* hexagonal Ti2ZrC [P63/mmc]: r2SCAN+SOC V/N 15.6 Å³ per atom
* orthorhombic Ta2TiVSi4 [Pmm2]: OFR2 V/N 14.8 Å³ per atom
* tetragonal W2Nb2Ge3Si5 [P4mm]: DFT (LDA) V/N 14.2 Å³ per atom
* tetragonal BaCu2S2 [I41/amd]: r2SCAN+D3(BJ) V/N 24.4 Å³ per atom [observed: BaCu2S2 (Pnma): volume = 19.51 Å³/atom (diffraction)]
* orthorhombic Mo2Au [Fmmm]: PET-OMat-S (machine-learned potential) V/N 16.4 Å³ per atom
* tetragonal AuMnSb [P4/nmm]: AM05 (remark: not the ground state) V/N 20.3 Å³ per atom [observed: AuMnSb (F-43m): volume = 21.58 Å³/atom (diffraction)]
* orthorhombic Na2CuAs [Cmcm]: DFT-r2SCAN V/N 20.7 Å³ per atom
* triclinic Ta4As5P3 [P1]: GAM V/N 16.7 Å³ per atom
* rhombohedral In2Al2P3As [R3m], (0001)-plane biaxial strain: +3%: DFT-PBEsol V/N 24.5 Å³ per atom
* trigonal PtSnTe3S [P3m1], uniaxial strain ε = -0.5% along [11-20]: rev-vdW-DF2 V/N 26.7 Å³ per atom
* rhombohedral HfSi3CGe3 [R3m]: DFT-r2SCAN V/N 19.7 Å³ per atom
* trigonal Ta3Nb2CN4 [P3m1]: DFT-PBEsol V/N 10.8 Å³ per atom
* Hf2N2S [P-3m1], at 4 GPa: MS2 V/N 13.7 Å³ per atom
* monoclinic Ga3AlPSb3 [Cm]: r2SCAN+D4 V/N 26.3 Å³ per atom
* trigonal Pb3Sn3S2Se4 [P-3m1]: DFT-r2SCAN V/N 27.4 Å³ per atom
* trigonal Ta4W5 [P-3m1]: EAM (force field) V/N 16.7 Å³ per atom
* monoclinic Cs5RbCl2Br4 [C2/m]: DFT-PBEsol V/N 43.7 Å³ per atom
* monoclinic PdAlTe4 [C2/m], (001)-plane biaxial strain: -1.6%: DFT-PBEsol V/N 24.7 Å³ per atom
* SrSnF6 [Fm-3m]: DFT-r2SCAN V/N 21.0 Å³ per atom
* orthorhombic As2S3 [Pnma]: rVV10 V/N 22.7 Å³ per atom [observed: As2S3 (P21/c): volume = 23.38 Å³/atom (diffraction)]
* tetragonal Sc2InAlN4 [P4mm]: DFT-HSE06 V/N 11.0 Å³ per atom
* monoclinic BaNb2O6 [C2/m], uniaxial strain ε = -2.4% along [001]: HISS+SOC V/N 15.2 Å³ per atom [observed: unstrained BaNb2O6 (P21/c): volume = 13.86 Å³/atom (diffraction)]
* triclinic RbCdYBr3Cl3 [P1]: DFT-r2SCAN V/N 35.2 Å³ per atom
* rhombohedral In3GaAlN5 [R3m], (10-10)-plane biaxial strain: +3%: DFT-PBEsol V/N 14.1 Å³ per atom